{"formula": "CaY2SnC", "sg": "P4/mmm", "xc": "rSCAN", "mean atomic volume [A^3/atom]": 23.7}
{"formula": "monoclinic La5LuBi2O6", "sg": "Cm", "xc": "r²SCAN", "ΔHf [eV atom⁻¹]": -2.98}
{"formula": "monoclinic Ag2HfBr4Cl2", "sg": "C2/m", "xc": "rVV10", "ΔHf [eV atom⁻¹]": -1.24}
{"formula": "cubic ScRhZn4", "sg": "F-43m", "xc": "PBEsol", "mh* (harmonic average over directions) [m₀]": 0.153, "G_VRH [GPa]": 85.19, "VRH Young's modulus [GPa]": 211.4, "c11 [GPa]": 253.4, "c12 [GPa]": 77.37}
{"formula": "tetragonal NbRh4Al5", "sg": "P4/mmm", "xc": "MACE-MPA-0 (machine-learned potential)", "lowest optical phonon frequency at Γ (imaginary shown as negative) [cm⁻¹]": 73.73}
{"formula": "rhombohedral LiScAlBiO6", "sg": "R3", "case": "uniaxial strain ε = -3% along [1-100]", "xc": "AM05", "computed Eg [eV]": 0.84}
{"formula": "monoclinic Zn2Si2PAs3", "sg": "C2", "case": "(001) plane strained biaxially by +2%", "xc": "r²SCAN", "strain energy [meV per atom]": 8.077, "mean in-plane normal stress in the tension-positive convention [GPa]": 3.037}
{"formula": "orthorhombic YIr2B2", "sg": "Fddd", "xc": "r²SCAN", "ΔHf [eV atom⁻¹]": -0.85}
{"formula": "NbPt4", "sg": "I4/m", "xc": "HSE06", "average DOS within approximately ±0.2 eV of the Fermi level [states/eV per atom]": 0.706}
{"formula": "monoclinic Cs2PbBr4", "sg": "C2/m", "xc": "PBEsol", "remark": "doubtful", "mh* (harmonic average over directions) [m₀]": 1.824}
{"formula": "rhombohedral GeSe", "xc": "PBEsol", "bulk elastic modulus [GPa]": 48, "observed": "GeSe (Pnma): bulk modulus = 37.9 GPa"}
{"formula": "rhombohedral Al4P2AsSb", "sg": "R3m", "xc": "PET-OMAD-S (machine-learned potential)", "lowest optical phonon frequency at Γ (imaginary shown as negative) [cm⁻¹]": 49.77, "average lattice thermal conductivity at 300 K [W/m·K]": 20.65, "300 K lattice thermal conductivity (LTC) transverse to the c axis [W/m·K]": 26.22, "lattice thermal conductivity (κxx + κyy + κzz)/3 at 300 K with one isotope per element [W/m·K]": 20.77}
{"formula": "NbIrAgAl", "sg": "F-43m", "xc": "r²SCAN", "ΔHf [eV atom⁻¹]": -0.33}
{"formula": "trigonal CsK2I3", "sg": "P-3m1", "xc": "rSCAN", "ΔHf [eV atom⁻¹]": -1.80}
{"formula": "cubic In4Sb3As", "sg": "Pm-3m", "xc": "HSE06", "remark": "doubtful: the cell and its end members may not have kept one structure", "E_mix (ref. InAs and InSb, both Fm-3m) [meV per atom]": 30.41}
{"formula": "tetragonal In2Al3As5", "sg": "I-4m2", "xc": "rVV10", "mean atomic volume [A^3/atom]": 26.3}
{"formula": "rhombohedral TlBiS2", "sg": "R3m", "case": "using the TlBiSe2 cell parameters", "xc": "GW (G0W0@HSE06)", "computed Eg [eV]": 1.77, "observed": "unstrained TlBiS2 (R-3m): band gap = 0.4 eV"}
{"formula": "FrMnBr3", "sg": "P63/mmc", "xc": "PBEsol", "remark": "not the ground state", "bulk elastic modulus [GPa]": 15}
{"formula": "trigonal Zr3HfAl8", "sg": "P3m1", "xc": "MACE-MPA-0 (machine-learned potential)", "ΔHf [eV atom⁻¹]": -0.51}
{"formula": "CdSnZn2Te4", "sg": "I-4", "xc": "HSE06", "ΔHf [eV atom⁻¹]": -0.41}
{"formula": "monoclinic In2GaAl3As4Sb2", "sg": "Cm", "xc": "HISS+SOC", "conduction-band effective mass [m₀]": 0.10}
{"formula": "orthorhombic Cu2SiS3", "sg": "Cmc21", "case": "(001) plane strained biaxially by -1%", "xc": "PBE0-1/3", "remark": "without LO-TO splitting", "highest-frequency Γ mode without LO–TO splitting [cm⁻¹]": 595}
{"formula": "tetragonal ScZrN2", "sg": "P4/mmm", "case": "[110] axis strained by -1.5%, remaining dimensions unchanged", "xc": "AM05", "average DOS within approximately ±0.2 eV of the Fermi level [states/eV per atom]": 0.219, "average Fermi velocity [10⁵ m/s]": 8.823}
{"formula": "ilmenite MgTiO3", "case": "uniaxial strain ε = -1.2% along [1-100]", "xc": "r²SCAN", "average lateral strain [%]": 0.352}